Simulation summary

tetragonal Li<sub>2</sub>SrGeS<sub>4</sub> (#121), (100)-oriented surface, 13.0 Å thick film
functional: SOGGA
E<sub>vac</sub> − E<sub>VBM</sub>: 6.33 eV

BaSrCdAs2 (Cmc21), (100) surface, 6.7 Å film
functional: DFT-r2SCAN
E<sub>vac</sub> − E<sub>VBM</sub>: 3.71 eV

monoclinic AlBiSe (#11), two-dimensional (2D) nanosheet, 2-layer slab
functional: optB88-vdW
E<sub>vac</sub> − E<sub>VBM</sub>: 4.49 eV

monoclinic antimony(III) selenide (#11), (010)-oriented surface, 6.0 Å thick film
functional: DFT-r2SCAN
E<sub>vac</sub> − E<sub>VBM</sub>: 6.00 eV
experiment: Sb2Se3 (orthorhombic, Pbnm setting, Pnma): ionisation energy = 5.13 eV ((100) face, XPS valence band edge and secondary electron cut-off)

SnGeSe4 (P2/m), sheet, 1 layer
functional: rev-vdW-DF2
E<sub>vac</sub> − E<sub>VBM</sub>: 5.94 eV

LaTlI, sheet
functional: DFT-r2SCAN
E<sub>vac</sub> − E<sub>VBM</sub>: 4.13 eV

cubic IrPTe (#198), (001)-oriented surface, 15.1 Å thick film
functional: SG4
E<sub>vac</sub> − E<sub>VBM</sub>: 4.84 eV

rock-salt lithium iodide, (110)-oriented surface, 8.4 Å thick film
functional: MS-PBEl
E<sub>vac</sub> − E<sub>VBM</sub>: 6.14 eV
experiment: LiI (Fm-3m): ionisation energy = 7.3 eV (photoemission threshold)